Simulation summary

tetragonal Be2Fe2CoNiSi2 (space group P-4m2, #115), 2 + 2 superlattice
functional: DFT-PBEsol
V/N: 9 Å³/atom

monoclinic PtAg2Au2 (space group P2/m, #10), 1 + 1 superlattice
functional: DFT-PBE
V/N: 17 Å³/atom

trigonal TaWN (space group P3m1, #156), 3 + 3 superlattice
functional: PET-OMat-S (machine-learned potential)
V/N: 13 Å³/atom

tetragonal AlGaSb2 (space group P-4m2, #115)
functional: DFT-PBE
V/N: 30 Å³/atom

HfZrV2Si2Ge2 (space group Pmm2), 2 + 2 superlattice
functional: DFT (LDA)
V/N: 16 Å³/atom

monoclinic InGaPAs (space group Pm, #6)
functional: DFT-PBE
V/N: 25 Å³/atom

orthorhombic Ga4P3As (space group Amm2, #38)
functional: DFT-PBE
V/N: 22 Å³/atom

Ruddlesden–Popper Li2SrNb2O7 (space group I4/mmm, #139)
functional: DFT-PBEsol
V/N: 12 Å³/atom
observed: volume 11.76 Å³/atom (diffraction)

hexagonal TaWN2 (space group P-6m2, #187)
functional: DFT (r2SCAN)
V/N: 11 Å³/atom

tetragonal BaTiO3 (space group P4mm)
functional: DFT-PBE
V/N: 13 Å³/atom
observed: volume 12.86 Å³/atom (diffraction)

LaGeSn (space group I-4m2)
functional: MACE-MPA-0 (machine-learned potential)
V/N: 28 Å³/atom

orthorhombic Na2GeO3 (space group Cmc21, #36)
functional: MACE-MPA-0 (machine-learned potential)
V/N: 14 Å³/atom
observed: volume 13.83 Å³/atom (diffraction)